Calculated properties

| compound | space group | system | theory | remark | result | experiment |
|---|---|---|---|---|---|---|
| Sr₂GaMnO₅F | Pmmm, no. 47 | - | HSEsol | not the ground state | largest spin moment on one atom 2.521 μB | - |
| O3-NaVS₂ | R-3m, no. 166 | - | PBEsol | - | formation energy -1.04 eV per atom | - |
| Ag2CoAl | P3m1 | at 2.5 GPa | EAM (force field) | - | volume 15.2 Å³ per atom | - |
| TiPS3 | R-3 | -2% biaxial strain in the (0001) plane | PBE+D3(BJ) | - | lattice constant a 5.745 Å; lattice constant c 18.56 Å; density 3.287 g/cm³; mean distance to the nearest neighbour 2.130 Å; shortest distance from P to its first shell of neighbours 2.044 Å; longest distance from P to its first shell of neighbours 2.209 Å | - |
| GaBN₂ | P-62m, no. 189 | pressure: 2 GPa | LDA | doubtful | hole mass (harmonic mean over directions) 1.075 m_e | - |
| PbZrO₃ | Amm2, no. 38 | (001)-plane biaxial strain: -1% | PET-OMat-S (machine-learned potential) | - | volume 14.8 Å³ per atom | unstrained PbZrO3 (Amm2): volume 14.36 Å³/atom (diffraction) |
| GaAlBN₃ | P3m1, no. 156 | - | HSE06 | - | calculated smallest direct gap 4.752 eV | - |
| SbNbC₂ | R3m, no. 160 | - | LDA | - | lowest optical phonon at the zone centre (negative if imaginary) 76.29 cm⁻¹ | - |
| In₂GaAl₃N₆ | Cm, no. 8 | +3% shear deformation between [100] and [010] | HSE06@PBE | - | calculated smallest direct gap 2.800 eV | - |
| SnGeO4 | P21/c | +1.6% biaxial strain in the (001) plane | rigid-ion Morse (force field) | - | energy relative to the unstrained cell 8.264 meV/atom; mean in-plane stress, positive in tension 7.964 GPa | - |
| ordered Mg₀.₃₇₅Zn₀.₆₂₅S | Pm, no. 6 | (100)-plane biaxial strain: +1% | LDA | - | volume 20.1 Å³ per atom | - |
| ordered NaAlSi₀.₅Ge₀.₅ | P4mm, no. 99 | - | PET-OMat-S (machine-learned potential) | - | lowest optical phonon at the zone centre (negative if imaginary) 94.84 cm⁻¹ | - |
| Sn₄Ge₃Si₅ | Cm, no. 8 | (100)-plane biaxial strain: +2% | PBE | - | calculated band gap 0.00 eV | - |
| PbZnSSe | R3m, no. 160 | - | PET-MAD-S 1.6 (machine-learned potential) | doubtful: it includes the strain energy of another functional's geometry | formation energy -0.65 eV per atom | - |
| rock-salt CdTe | Fm-3m | - | PBEsol | - | formation energy -0.26 eV per atom | CdTe (ZnS type, F-43m): formation enthalpy -24.33 kcal/mol (298 K) |
| NiCo₂AgAl₂ | P-4m2, no. 115 | - | SevenNet-0 (machine-learned potential) | - | lowest optical phonon at the zone centre (negative if imaginary) -98.81 cm⁻¹ | - |
| AuO₂ | Fm-3m, no. 225 | - | r2SCAN | - | density of states within about 0.2 eV of the Fermi level 0.780 states/eV per atom; mean Fermi velocity 3.438 10⁵ m/s | - |
| orthorhombic SrSnO₃ | Pnma, no. 62 | +2% [010] uniaxial strain | PBE0 | - | calculated band gap 3.75 eV | unstrained SrSnO3 (perovskite, Pnma): optical gap 4.06 eV |
| fluorite-type SnO2 | Fm-3m | - | PBE | doubtful: it includes the strain energy of another functional's geometry | energy relative to the P6222 structure -123.6 meV/atom | - |
| AlB2-type MoB₂ | - | - | LDA | - | calculated band gap 0.00 eV | band gap 0 eV (hexagonal, metallic, no gap) |
| Ba₃V₂P₄O₁₈ | P-1, no. 2 | - | PBE+U | - | lattice constant a 4.833 Å; lattice constant b 8.984 Å; lattice constant c 9.553 Å | - |
| InGaAl2P4 | Pm | +0.75% uniaxial strain along [010] | PBEsol | - | hole mass (harmonic mean over directions) 0.365 m_e; energy relative to the unstrained cell 0.416 meV/atom; uniaxial stress, positive in tension 0.856 GPa | - |
| ordered HfSSe₀.₅Te₀.₅ | P3m1, no. 156 | - | r2SCAN+D3(BJ) | - | density of states within about 0.2 eV of the Fermi level 0.220 states/eV per atom | - |
| PbHgSeTe | R3m, no. 160 | - | PBEsol | - | volume 27.7 Å³ per atom | - |
| ScRh₅ | P6/mmm, no. 191 | - | PBE | - | formation energy -0.17 eV per atom | - |
| Cu₃CoNi₂P₃ | Amm2, no. 38 | - | PBE | - | density 7.097 g/cm³; mean distance to the nearest neighbour 2.303 Å; lattice constant a 3.538 Å; lattice constant b 10.27 Å; lattice constant c 5.923 Å; mean distance from the Cu site to its 11 nearest neighbours 2.627 Å | - |
| A15 Nb₃Al | Pm-3n, no. 223 | - | SCAN | - | density of states within about 0.2 eV of the Fermi level 1.363 states/eV per atom | - |
| AlNbO₄ | Cmmm, no. 65 | +1% [001] uniaxial strain | GW (G0W0@PBE) | - | calculated band gap 3.08 eV | - |
| ordered K₀.₅Li₀.₅NbO₃ | R32, no. 155 | - | SevenNet-l3i5 (machine-learned potential) | without LO-TO splitting | highest zone-center phonon 852 cm⁻¹ | - |
| SnPbSeTe | Cm | - | rSCAN | - | calculated smallest direct gap 0.251 eV | - |
| ordered AlP₀.₅Sb₀.₅ | P-4m2, no. 115 | - | PET-MAD-S 1.6 (machine-learned potential) | - | formation energy -0.42 eV per atom | - |
| W₆Mo | Fmmm, no. 69 | (010)-plane biaxial strain: +1% | PBEsol | - | volume 15.8 Å³ per atom | - |